Simulation summary

compound & space group & case & functional & result & experiment \\
\hline
Cl1 Cu2 N1 & C2 & - & DFT (PBE) & lowest optical-branch frequency at the BZ center (negative for an imaginary mode) 75.00 cm-1 & - \\
Nb4 Se8 V1 & P6$_{3}$/mmc & pressure: 2 GPa & DFT (PBEsol) & near-Fermi-level density of states (DOS, window half-width ≈ 0.4 eV) 0.400 states/eV per atom; DOS spin polarization near E$_{F}$ 32.34 %; max. atomic spin moment m$_{s}$ 1.472 μ_B & - \\
Al2NP & P3m1 & +4.5% shear strain between [0001] and [1-100] & PET-OMat-S (machine-learned potential) & lowest optical-branch frequency at the BZ center (negative for an imaginary mode) 152.0 cm-1 & - \\
1T-SnSe2 & P-3m1 & -1% biaxial strain in the (0001) plane & DFT-LDA & volume 24.5 A^3/atom & unstrained SnSe2 (P-3m1): volume 25.74 Å³/atom (diffraction) \\